| compound | symmetry | case | method | mean atomic volume [A^3/atom] | measured |
|---|---|---|---|---|---|
| tetragonal perovskite O3SnSr | - | biaxial ε_∥ = -1.5%, (001) plane | DFT-r2SCAN | 13.1 | unstrained O3SnSr (Pnma): volume = 13.13 Å³/atom (diffraction) |
| C4H10F4GeS2 | P2_1/c, No. 14 | under 6 GPa pressure | r²SCAN+D3(BJ) | 8.3 | C4H10F4GeS2 (P21/c) at ambient pressure: volume = 10.28 Å³/atom (120 K, diffraction) |